First-principles data

SnCSi22 (P1) was studied in DFT (PBE) (remark: doubtful), where its mean electron mass equals 0.29 m_e. A neutral O vacancy defect (site 2 of 4) in ZrO2 (zirconium oxide) (No. 12) (supercell of 36 atoms, under oxygen-rich conditions) was studied in DFT (PBEsol), where its defect formation energy equals 6.50 eV. Within TPSS, CrBr3 (chromium bromide) (No. 148) is found to have a largest spin moment on one atom of 2.937 μB. As measured, it has an ordered moment of 2.83 μB (rhombohedral BiI3 type, for Cr, polarized neutron diffraction). The (010) surface of TiSi (titanium silicide) (No. 65) (slab thickness = 6.3 Å) was studied in PET-OMat-S (machine-learned potential), where its surface energy equals 1.02 J/m2. Within DFT (PBEsol), ScAlO3 (scandium aluminum oxide) (No. 161) (remark: doubtful: it includes the strain energy of another functional's geometry) is found to have an energy of formation of -3.30 eV/atom. The (110) surface of MnFe (Pm-3m) (5.8 Å film) was studied in DFT (LDA) (remark: doubtful), where its work function equals 5.29 eV. Within revTPSS, Pb substituting for Ga (site 1 of 2) in Ga2AlAs3 (gallium aluminum arsenide) (No. 156) (1 out of 8) (remark: doubtful: it includes the strain energy of another functional's geometry) is found to have a substitution energy of 1.89 eV. Within DFT (PBE), Na2CrO4 (sodium chromium oxide) (No. 63) (remark: doubtful) is found to have a mean electron mass of 4.04 m_e.